sX-LDA gives KBeP (P63/mmc) a computed VBM–CBM gap of 1.43 eV.
HSE06 predicts that Al3BN2P2 (P-4m2) has a computed VBM–CBM gap of 1.13 eV.
r2SCAN+D3(BJ) predicts that In2Sb2S3Te3 (R-3m) (on the lattice of Bi2Sb2S3Te3) has a computed VBM–CBM gap of 0.00 eV.
PBEsol+SOC gives NbRh2Cu (P4/mmm) a computed VBM–CBM gap of 0.00 eV.
HSE06 gives GaAl6N4As3 (R3m) a computed VBM–CBM gap of 0.00 eV.
PBEsol predicts that ordered HgSe0.8Te0.2 (R3m) (ε_[0001] = -2.4%, uniaxial) has a computed VBM–CBM gap of 0.00 eV.
AM05 predicts that ZrAuGa (C2/m) has a computed VBM–CBM gap of 0.00 eV.
DD-RSH-CAM predicts that SrRhO6I (P312) has a computed VBM–CBM gap of 4.88 eV.
DSH gives NaLaSe2 (R-3m) a computed VBM–CBM gap of 3.39 eV.
HSE06 predicts that CdHg6Se7 (R3m) has a computed VBM–CBM gap of 0.00 eV.
HSE06 predicts that PbCO2Cl (C2/m) ((010)-plane biaxial strain: +1%) has a computed VBM–CBM gap of 4.30 eV.
PBEsol gives Fr6Se2IBr (P-6m2) ((0001)-plane biaxial strain: -2%) a computed VBM–CBM gap of 1.57 eV.
GW (G0W0 from PBEsol) gives barium zirconium oxide (BaZrO3) (C222_1) (cell parameters taken from BaTiO3) a computed VBM–CBM gap of 4.62 eV. Experiment gives unstrained BaZrO3 (cubic perovskite, Pm-3m) a band gap of 5.3 eV.
HSE06 predicts that BaSrMgMoO6 (F-43m) (at 15 GPa) has a computed VBM–CBM gap of 3.55 eV.
optPBE-vdW gives strontium nitride chloride (Sr2NCl) (P6_3/mmc) a computed VBM–CBM gap of 2.06 eV.
PBEsol predicts that TiCuAl5 (P4/mmm) has a computed VBM–CBM gap of 0.00 eV.
r2SCAN predicts that ordered AlP0.5Sb0.5 (Pmc2_1) (ε_[001] = -1.2%, uniaxial) has a computed VBM–CBM gap of 1.17 eV.
HSE06 predicts that YBiCu2O4 (P-3m1) (1/1 superlattice) has a computed VBM–CBM gap of 2.17 eV.
HSE06 predicts that BaWAs3 (C2/m) (at 4.5 GPa) has a computed VBM–CBM gap of 0.00 eV.
PBE0 gives ordered Hg0.6Zn0.4Te (I-4m2) a computed VBM–CBM gap of 1.22 eV.
HSE06 predicts that Ag2CdSiSe2Te2 (Fmm2) has a computed VBM–CBM gap of 0.96 eV.
HSE06 predicts that LaScGe2O7 (C2) has a computed VBM–CBM gap of 5.83 eV.
PBEsol predicts that ordered AlP0.5As0.5 (P-4m2) (at 4 GPa) has a computed VBM–CBM gap of 1.01 eV.
HSE06 predicts that ordered Sn0.2Si0.4Ge0.4 (Cm) (at 1.5 GPa) has a computed VBM–CBM gap of 0.77 eV.
HSE06 predicts that ferroelectric lithium metatantalate (R3c) (at 15 GPa) has a computed VBM–CBM gap of 5.76 eV. Experimentally, LiTaO3 (near-stoichiometric ferroelectric LiTaO3, R3c) at ambient pressure has an optical gap of 4.7 eV (UV-visible-NIR absorption).
optB86b-vdW gives wurtzite boron monophosphide a computed VBM–CBM gap of 1.06 eV. In experiments on BP (F-43m), the band gap is 2.0 eV (300 K).
HSE06 gives Mg2SnS3O (Cm) (+1.8% shear strain between [001] and [010]) a computed VBM–CBM gap of 1.33 eV.
rVV10 gives GaIn4As3Sb2 (R3m) a computed VBM–CBM gap of 0.00 eV.
r2SCAN gives CdInGaSe2Te2 (C2) (+1.2% uniaxial strain along [001]) a computed VBM–CBM gap of 1.41 eV.
HSE06 gives Mg2HgZnTe4 (Pmm2) (+1.6% biaxial strain in the (100) plane) a computed VBM–CBM gap of 1.63 eV.
HSE06+D3(BJ) gives HfSSe (P-3m1) a computed VBM–CBM gap of 1.24 eV.
TASK gives CdO (Pm-3n) a computed VBM–CBM gap of 1.57 eV. When CdO (Fm-3m) is measured, the optical gap is 2.5 eV.